formula	symmetry	system	expt.	theory	result
GeHf3O8	Pmmm	-	-	DFT-PBE	a-axis lattice constant 3.158 Å; unit-cell parameter b 6.731 Å; c-axis length 6.804 Å; theoretical density 8.451 g cm⁻³; mean nearest-neighbour (NN) spacing 2.031 Å
Sc4TiN4P	Cm	-1.5% biaxial strain parallel to (100)	-	DFT-PBEsol	a-axis lattice constant 10.76 Å; unit-cell parameter b 3.135 Å; c-axis length 8.008 Å; theoretical density 4.413 g cm⁻³; mean nearest-neighbour (NN) spacing 2.161 Å; minimum first-shell coordination distance d_min of Sc 2.125 Å
Mg2TlAlCl8	Cmmm	-	-	DFT-PBEsol	a-axis lattice constant 7.865 Å; unit-cell parameter b 9.236 Å; c-axis length 8.508 Å; theoretical density 3.029 g cm⁻³; mean nearest-neighbour (NN) spacing 2.386 Å; minimum first-shell coordination distance d_min of Cl 2.222 Å
Pd2Ni2SiGe3	Pm	-	-	DFT-PBEsol	a-axis lattice constant 5.501 Å; unit-cell parameter b 3.475 Å; c-axis length 5.940 Å; theoretical density 8.427 g cm⁻³; mean nearest-neighbour (NN) spacing 2.365 Å; β angle of the conventional unit cell 90.33 deg
FeVBO4	Pnma	-	-	PBE+U	a-axis lattice constant 9.470 Å; unit-cell parameter b 3.214 Å; c-axis length 9.536 Å
NaTi6Mn2O13	R-3	-	-	PBE+U	a-axis lattice constant 7.959 Å; c-axis length 14.23 Å
AlBSb2	R3m	under 3 GPa pressure	-	DFT (r2SCAN)	a-axis lattice constant 3.970 Å; c-axis length 20.10 Å; theoretical density 5.106 g cm⁻³; mean nearest-neighbour (NN) spacing 2.370 Å; Al-site bond length averaged over the 4 nearest neighbours 2.565 Å
CaFCl	P4/nmm	+1.5% biaxial strain parallel to (001)	unstrained CaFCl (P4/nmm): a = 3.894, c = 6.818 Å	DFT (LDA)	a-axis lattice constant 3.837 Å; c-axis length 6.514 Å; theoretical density 3.274 g cm⁻³; mean nearest-neighbour (NN) spacing 2.506 Å; minimum first-shell coordination distance d_min of F 2.306 Å; first-shell F bond distance (max.) 2.306 Å
LaAlO3	Imma	-	LaAlO3 (perovskite, R-3c): density = 6.532 g/cm³ (from unit-cell volume)	DFT (r2SCAN)	a-axis lattice constant 5.355 Å; unit-cell parameter b 7.565 Å; c-axis length 5.370 Å; theoretical density 6.529 g cm⁻³; mean nearest-neighbour (NN) spacing 2.020 Å; minimum first-shell coordination distance d_min of O 1.901 Å
Pb4Sn3Te7	C2/m	uniaxial strain ε = +2% along [100]	-	DFT-PBE	a-axis lattice constant 20.43 Å; unit-cell parameter b 4.590 Å; c-axis length 11.21 Å; theoretical density 7.072 g cm⁻³; mean nearest-neighbour (NN) spacing 3.242 Å; minimum first-shell coordination distance d_min of Te 3.217 Å
KSrI3	P4/mbm	-	-	DFT (r2SCAN)	a-axis lattice constant 8.726 Å; c-axis length 6.423 Å; theoretical density 3.446 g cm⁻³; mean nearest-neighbour (NN) spacing 3.348 Å
InSb-IV	Cmcm	uniaxial strain ε = +1.6% along [001]	unstrained InSb (F-43m): density = 5.78 g/cm³ (300 K)	DFT-PBEsol	a-axis lattice constant 6.018 Å; unit-cell parameter b 6.209 Å; c-axis length 17.55 Å; theoretical density 7.188 g cm⁻³; mean nearest-neighbour (NN) spacing 2.988 Å; minimum first-shell coordination distance d_min of Sb 2.940 Å
TiMoS3Se	P3m1	uniaxial strain ε = -0.5% along [11-20]	-	PBE+D3(BJ)	a-axis lattice constant 3.248 Å; c-axis length 12.08 Å; theoretical density 4.813 g cm⁻³; mean nearest-neighbour (NN) spacing 2.426 Å; minimum first-shell coordination distance d_min of Se 2.544 Å; first-shell Se bond distance (max.) 2.545 Å
Zn2SeTe	P2	-1.2% biaxial strain parallel to (100)	-	DFT-PBEsol	a-axis lattice constant 7.183 Å; unit-cell parameter b 4.058 Å; c-axis length 9.164 Å; theoretical density 6.291 g cm⁻³; mean nearest-neighbour (NN) spacing 2.506 Å; minimum first-shell coordination distance d_min of Te 2.608 Å
GeSnSi4N8	P1	-	-	DFT-PBEsol	a-axis lattice constant 5.775 Å; unit-cell parameter b 5.803 Å; c-axis length 5.808 Å; theoretical density 4.599 g cm⁻³; mean nearest-neighbour (NN) spacing 1.762 Å; minimum first-shell coordination distance d_min of Si 1.699 Å
Pt3PdGe2Si2	Pm	under 8 GPa pressure	-	DFT (r2SCAN)	a-axis lattice constant 5.600 Å; unit-cell parameter b 3.570 Å; c-axis length 6.026 Å; theoretical density 12.31 g cm⁻³; mean nearest-neighbour (NN) spacing 2.429 Å; minimum first-shell coordination distance d_min of Si 2.389 Å
hcp Tc	P63/mmc	-	a = 2.735, c = 4.388 Å (hcp, 298 K), density = 11.5 g/cm³ (at STP)	DFT-PBE	a-axis lattice constant 2.750 Å; c-axis length 4.400 Å; theoretical density 11.29 g cm⁻³; mean nearest-neighbour (NN) spacing 2.713 Å
ScInO3	R32	uniaxial strain ε = +0.8% along [11-20]	-	DFT-PBEsol	a-axis lattice constant 5.406 Å; c-axis length 14.43 Å; theoretical density 5.636 g cm⁻³; mean nearest-neighbour (NN) spacing 2.096 Å; minimum first-shell coordination distance d_min of O 2.069 Å; first-shell O bond distance (max.) 2.278 Å
Ta2W2Ge3Si5	Pm	uniaxial strain ε = +1.2% along [001]	-	DFT (r2SCAN)	a-axis lattice constant 4.654 Å; unit-cell parameter b 4.638 Å; c-axis length 8.156 Å; theoretical density 10.26 g cm⁻³; mean nearest-neighbour (NN) spacing 2.665 Å; minimum first-shell coordination distance d_min of Ge 2.669 Å
WMoSe4	-	nanosheet	-	DFT-PBEsol	a-axis lattice constant 3.269 Å; unit-cell parameter b 5.663 Å; mean nearest-neighbour (NN) spacing 2.518 Å; z_max − z_min of the atomic positions 3.338 Å; minimum first-shell coordination distance d_min of W 2.517 Å; first-shell W bond distance (max.) 2.522 Å
FeNiB	Fmmm	-	-	DFT-PBEsol	a-axis lattice constant 4.138 Å; unit-cell parameter b 6.959 Å; c-axis length 7.138 Å; theoretical density 8.101 g cm⁻³; mean nearest-neighbour (NN) spacing 2.107 Å; minimum first-shell coordination distance d_min of Fe 2.142 Å
MgAl	R-3m	-	-	DFT-PBE	a-axis lattice constant 3.059 Å; c-axis length 14.45 Å; theoretical density 2.182 g cm⁻³; mean nearest-neighbour (NN) spacing 2.986 Å; minimum distance from Al to any other atom 2.986 Å
AuCu3-type ScIn3	-	-	a = 4.477 Å (Cu3Au type)	DFT-PBEsol	a-axis lattice constant 4.450 Å; theoretical density 7.336 g cm⁻³; mean nearest-neighbour (NN) spacing 3.147 Å; minimum first-shell coordination distance d_min of In 3.147 Å; first-shell In bond distance (max.) 3.147 Å
In3Sb3SeTe8	Cm	-0.8% biaxial strain parallel to (001)	-	PBE+D3(BJ)	a-axis lattice constant 21.64 Å; unit-cell parameter b 4.227 Å; c-axis length 11.09 Å; theoretical density 6.647 g cm⁻³; mean nearest-neighbour (NN) spacing 2.924 Å; minimum first-shell coordination distance d_min of Se 2.714 Å